ordered SrNiSn1.75Si0.25 [Cm]; r2SCAN; V/N: 23.6 A^3/atom
TiCuGa [P-62m]; PBEsol; V/N: 14.2 A^3/atom
AsAtSr2 [R-3m]; HSE06; V/N: 37.5 A^3/atom
Pb7Sn2 [P-31m]; optB86b-vdW; V/N: 30.0 A^3/atom
F3InK [R-3]; SevenNet-l3i5 (machine-learned potential); V/N: 19.5 A^3/atom
CdHgTeS [Cc]; HSE06; V/N: 30.2 A^3/atom
Pb6S5Se [C2/m]; PBEsol; V/N: 26.2 A^3/atom
Ag6Al6La2Y [Fmmm]; PET-OMat-S (machine-learned potential); V/N: 21.3 A^3/atom
TaSi [P213]; PBEsol; V/N: 15.6 A^3/atom
Ge2NiPtTi2 [P-4m2]; PBEsol; V/N: 16.0 A^3/atom
CaS2 [Immm]; GAM; V/N: 24.2 A^3/atom
KTi3O6 [P21/m]; r2SCAN; V/N: 12.0 A^3/atom
GaO3V [P6_3/mmc]; r2SCAN; V/N: 10.3 A^3/atom
Fr2MgSe2 [Ibam]; MS-PBEl; V/N: 40.9 A^3/atom
ordered Al0.5In0.5P0.25As0.25Sb0.5 [Amm2]; r2SCAN; V/N: 28.0 A^3/atom
Nb5Te4 [I4/m]; HSE12s; V/N: 21.5 A^3/atom; vs experimental value: volume 21.63 Å³/atom (diffraction)
ordered ZnTe0.75S0.25 [P-43m]; PBEsol; V/N: 25.6 A^3/atom
Co4FeNi2Pd [Pm]; PBEsol; V/N: 11.1 A^3/atom
BaF4Mn [Cmc2_1]; SevenNet-0 (machine-learned potential) (remark: not the ground state); V/N: 16.8 A^3/atom; vs experimental value: volume 15.93 Å³/atom (255 K, diffraction)
CoFeZn [I4mm]; r2SCAN; V/N: 12.1 A^3/atom
Pd8Ta [I4/mmm]; r2SCAN; V/N: 15.0 A^3/atom
FPRaZn [P4/nmm]; r2SCAN+D4; V/N: 21.4 A^3/atom
B2C2FeMn3 [Pm]; PBEsol; V/N: 7.7 A^3/atom
AlCuPd2 [I4/mmm]; r2SCAN; V/N: 13.6 A^3/atom
Br2Li4O [I4/mmm]; r2SCAN; V/N: 15.0 A^3/atom
Al6As6BiIn2Sb [Cm]; HSE06; V/N: 26.0 A^3/atom
CdNbO6Ta [Cm]; MS-PBEl; V/N: 13.8 A^3/atom
AgPt3Ta [Cm]; r2SCAN; V/N: 15.9 A^3/atom
ordered Al0.4Ga0.6P [Imm2]; GFN1-xTB (tight binding); V/N: 22.1 A^3/atom
ordered LaPdSi1.5Ge0.5 [Amm2]; r2SCAN; V/N: 20.0 A^3/atom
Al3Cr [P6_3/mmc]; CHGNet 0.3.0 (machine-learned potential); V/N: 14.2 A^3/atom
As2CsPZn4 [P4/mmm]; N12; V/N: 21.8 A^3/atom